TiSn2S5Se in P3m1 by PBE+D3(BJ) -> mean atomic volume 22 Å³ per atom
Ba₆SiGeO₁₀ in I4̄2m by DFT-PBEsol -> mean atomic volume 17 Å³ per atom
ordered Na₀.₈Li₀.₂F in I4/mmm by DFT-PBEsol -> mean atomic volume 12 Å³ per atom
GeMoO₅ in Pmn2₁, -1.5% [010] uniaxial strain by DFT-PBEsol -> mean atomic volume 12 Å³ per atom
In₃Al₂As₄Sb in R3m by MACE-MPA-0 (machine-learned potential) -> mean atomic volume 28 Å³ per atom
zinc-blende Sn₀.₅Ge₀.₅ by rev-vdW-DF2 -> mean atomic volume 30 Å³ per atom
ordered Sn₀.₃Ge₀.₆Si₀.₁ in R3m, +1% isotropic strain within the (0001) plane by DFT (LDA) -> mean atomic volume 26 Å³ per atom
SnS2 in I4/m by DFT-PBEsol -> mean atomic volume 27 Å³ per atom
W₂Mo₂S₃Se₅ in P3m1, -3% isotropic strain within the (0001) plane by MACE-MPA-0+D3(BJ) (machine-learned potential) -> mean atomic volume 19 Å³ per atom
NbRuCo2 in Pmm2 by PET-OMat-S (machine-learned potential) -> mean atomic volume 13 Å³ per atom
Sc2InN3 in C2/m by PET-MAD-S 1.6 (machine-learned potential) -> mean atomic volume 12 Å³ per atom
rutile vanadium(IV) oxide by DFT (LDA) -> mean atomic volume 9 Å³ per atom; vs measured: volume = 9.77 Å³/atom (diffraction)
Sr3HfTi2O9 in P4/mmm, at 5 GPa by DFT-PBEsol -> mean atomic volume 12 Å³ per atom
Li₂PbNAs in P4/mmm, -1% isotropic strain within the (001) plane by DFT-PBE -> mean atomic volume 16 Å³ per atom
TiTaAl₆ in Cmmm, -3% isotropic strain within the (001) plane by EAM (force field) (remark: doubtful: it relaxed to a cell whose proportions differ from the given one's by over 8%) -> mean atomic volume 16 Å³ per atom
Ba₂ZrTiO₆ in P4/mmm, +3% isotropic strain within the (110) plane by rigid-ion Morse (force field) -> mean atomic volume 14 Å³ per atom
MnCo in R3̄m, -2% [112̄0] uniaxial strain by DFT-PBE -> mean atomic volume 10 Å³ per atom
CoPtNi₂ in P2/m by EAM (force field) -> mean atomic volume 12 Å³ per atom
Hf3ZrO8 in P-42m, -0.75% biaxial strain in the (001) plane by PET-OMAD-S (machine-learned potential) -> mean atomic volume 11 Å³ per atom
rock-salt lead monosulfide by DFT-PBEsol -> mean atomic volume 26 Å³ per atom; vs measured: volume = 25.91 Å³/atom (150 K, diffraction)
aluminum monophosphide (AlP) in Pa3̄ by r2SCAN+D3(BJ) -> mean atomic volume 19 Å³ per atom
ordered Sc₀.₆In₀.₄N in C2/m, -0.75% [001] uniaxial strain by PET-OMat-S+D3(BJ) (machine-learned potential) -> mean atomic volume 12 Å³ per atom
ordered Hf₀.₅Zr₀.₅ in P6̄m2, P = 4.5 GPa by DFT-PBEsol -> mean atomic volume 21 Å³ per atom
CuPt-ordered Ga₀.₅Al₀.₅As by DFT-PBEsol -> mean atomic volume 23 Å³ per atom